Simulation summary

HSE06 run on HfO2 in the tetragonal P42/nmc phase with 6.25% magnesium and 12.5% tantalum substitution on the cation sublattice, stress-free, one quasi-random Hf26Ta4Mg2O64 cell (remark: not checked against measurements; the tetragonal cell is distorted, and is tetragonal only on average) finished: shortest edge of the pseudocubic cell = 5.054 Å, middle edge of the pseudocubic cell = 5.065 Å, longest edge of the pseudocubic cell = 5.243 Å
rev-vdW-DF2 run on the reaction SiFI2* → SiI2* + F* on Ni-terminated δ-Ni2Si(100) (axes b < a < c) (remark: this method missed its lab check) finished: activation barrier from the adsorbed reactant = 1.55 eV
transition-state theory on rev-vdW-DF2//r2SCAN+rVV10 run on a-SiO2 with a surface OH coverage of 4.1 per nm², bis(ethylcyclopentadienyl)ruthenium adsorbed on a full inhibitor layer of (3-aminopropyl)triethoxysilane (bound by APTES + H* → SiC7H18NO2* + C2H6O; 1.4 per nm²), 1.45 nm² cell, gas at 10 Pa (remark: not checked against measurements; one patch of a glass that a learned potential made; the slab has a lower form; with estimated vibrations) finished: log10 of the equilibrium fractional coverage by the intact molecule, ignoring reactions (250 °C) = -7.7
rev-vdW-DF2 run on surface reaction CCCHCO_ads → CHCC_ads + CO_ads over Co(0001) (remark: this method missed its lab check) finished: activation barrier from the adsorbed reactant = 0.53 eV
r2SCAN+rVV10 run on pseudomorphic Re on Ta(100), 1 monolayer finished: work function = 4.14 eV, shortest distance from the first layer to substrate Ta = 2.63 Å, Bader charge per atom of the first layer = -0.95 e, magnitude of the top layer's Hirshfeld spin moment per atom = 0.00 μB, top layer's d-band centre relative to the Fermi level = -0.25 eV
rev-vdW-DF2 on r2SCAN+rVV10 geometries run on one Na atom on free-standing pristine monolayer 1H-MoSe2 (remark: the same calculation in r2SCAN+rVV10 missed its lab check) finished: binding energy (at its deepest site, against the free atom, positive if bound) = 0.87 eV, energy relative to the free atom (at the transition state for passing through) = 4.76 eV
r²SCAN run on CaPd2As2 in I4/mmm finished: lattice constant a = 4.298 Å, lattice constant c = 10.241 Å [measured: a = 4.282, c = 10.088 Å (ThCr2Si2-type, collapsed tetragonal, powder XRD)]
r²SCAN run on 4H-silicon carbide, pair made of a hydrogen interstitial and a vacant carbon site, 4H polytype, charge -1, C1 symmetry, local vibrational mode: the highest of 2, an asymmetric Si-H-Si stretch (remark: rough, as the stretch pulls hard on its neighbours) finished: isotope shift of the harmonic wavenumber (D in place of the defect's H) = -469.4 cm-1, harmonic H/D wavenumber ratio (D in place of the defect's H) = 1.389